First-principles data

According to hybrid DFT (HSE06), titanium orthosilicate (space group P2, #3) has a calculated band gap of 5.78 eV.
According to vdW-DF-cx, ordered Ga0.5Al0.5N (space group P3m1, #156) (P3m1 ordered phase, 25% dissimilar pairs) has a calculated band gap of 2.52 eV.
At the DFT-PBEsol level, BiNbLi2O6 (space group R3, #146) (+3% (0001) biaxial strain) shows a calculated band gap of 1.42 eV.
At the LDA (VWN) level, a freestanding sheet of thallium(I) iodide (biaxial in-plane strain ε = +1.5%) shows a calculated band gap of 2.63 eV.
At the DFT-PBE level, a freestanding sheet of Ge2MoCrTe6 (+0.5% in-plane uniaxial strain perpendicular to the shortest lattice vector) shows a calculated band gap of 0.25 eV.
According to PBE+D3, wurtzite gallium nitride has a calculated band gap of 1.75 eV. When GaN (P63mc) is measured, the band gap is 3.5 eV (wurtzite, 300 K).
According to DFT-PBE, Ga2In4As3Sb3 (space group C2, #5) (+2.4% [001] uniaxial strain) has a calculated band gap of 0.00 eV.
According to PBE+D3(BJ), GeSn2Zn3O6 (space group Pmm2) (at 6 GPa) has a calculated band gap of 0.00 eV.
At the hybrid DFT (HSE06) level, ordered In0.5Al0.5N (space group R3m, #160) shows a calculated band gap of 1.94 eV. As measured, In0.5Al0.5N (alloy, wurtzite, P63mc) has an optical gap of 2.56 eV (film, sputtered on sapphire, degenerate n-type 10^20-10^21 cm-3, Burstein-Moss shifted).
At the DFT (r2SCAN) level, AuTe2I (space group Pmma, #51) (+3% biaxial (010) strain at constant perpendicular cell length) shows a calculated band gap of 0.00 eV.
According to PW91, Al2ScYO6 (space group P-3m1, #164) (+1% (10-10) biaxial strain) has a calculated band gap of 3.81 eV.
According to PBE0@PBE, AuTeI (space group P21/c) (-1.5% biaxial strain in the (010) plane) has a calculated band gap of 1.77 eV. Experimentally, unstrained AuTeI (P21/c) has an optical gap of 0.9 eV (approximate value, spectral reflectance).
According to DFT-PBEsol, orthorhombic zinc germanium nitride (+1.5% (001) biaxial strain) has a calculated band gap of 1.76 eV. When unstrained ZnGeN2 (Pna21) is measured, the band gap is 3.2 eV (powder, diffuse reflectance at room temperature).
At the GW (G0W0 from PBE) level, 2H-WSe2 (space group P63/mmc) (remark: doubtful) shows a calculated band gap of 1.47 eV. Experimentally, WSe2 (P63/mmc) has a band gap of 1.2 eV (n-type).
At the PBE+D3(BJ) level, Ca3AsBiO7 (space group I4mm, #107) shows a calculated band gap of 0.00 eV.
At the DFT (LDA) level, theta-Ga2Cu (+1% [110] uniaxial strain) shows a calculated band gap of 0.00 eV.
According to hybrid DFT (HSE06), PVO4 (space group Cmmm, #65) (remark: not the ground state) has a calculated band gap of 0.00 eV.
At the mBJ level, GaIn2As3 (space group Imm2, #44) shows a calculated band gap of 0.73 eV.
According to GW (G0W0 from PBE), GeSiO4 (space group Cmmm) (on the lattice of SnSiO4) has a calculated band gap of 2.63 eV.
According to DFT-PBEsol, Sn2AlGaMn2 (space group P4mm, #99) (FM) has a calculated band gap of 0.00 eV.
At the DFT (LDA) level, CrB-type IrTh shows a calculated band gap of 0.00 eV. Measurements on it find a band gap of 0 eV (a metal, no gap).
At the DFT-PBEsol level, RuZrN2 (space group R-3m, #166) shows a calculated band gap of 0.38 eV.
According to GFN1-xTB (tight binding), Ti4MgO8 (space group R-3m, #166) (+1.5% biaxial (0001) strain at constant perpendicular cell length) has a calculated band gap of 0.00 eV.
At the DFT (r2SCAN) level, Mg2BeS2Se (space group P3m1, #156) shows a calculated band gap of 3.16 eV.